Relaxed structures from a DFT study of GaN (P63mc) with Zr on 6.25% of the Ga sites (2.7×10²¹ cm⁻³); periodic array of neutral dopants, at the undoped r2SCAN lattice

They can include metastable forms, forms that only their symmetry keeps from distorting, and reference structures, such as a clean host or a free molecule. Many lattices were held, and may come from another functional.

A doped cell (Ga15ZrN16, net moment 0.3 μB), relaxed in r2SCAN on the undoped crystal's lattice:
{"group": "P3m1", "cell": {"a": 6.368, "c": 10.369}, "sites": [["Ga", "1a", 0, 0, 0.2502], ["Ga", "1a", 0, 0, 0.7508], ["Ga", "1b", "1/3", "2/3", 0.999], ["Ga", "3d", 0.3315, 0.1657, 0.0005], ["Ga", "3d", 0.3325, 0.1663, 0.4995], ["Ga", "3d", 0.5021, 0.0043, 0.2455], ["Ga", "3d", 0.5024, 0.0049, 0.7555], ["N", "1a", 0, 0, 0.063], ["N", "1a", 0, 0, 0.562], ["N", "1b", "1/3", "2/3", 0.3018], ["N", "1b", "1/3", "2/3", 0.8087], ["N", "3d", 0.3311, 0.1656, 0.8134], ["N", "3d", 0.334, 0.167, 0.3116], ["N", "3d", 0.5002, 0.0004, 0.0591], ["N", "3d", 0.5082, 0.0165, 0.5672], ["Zr", "1b", "1/3", "2/3", 0.5013]]}
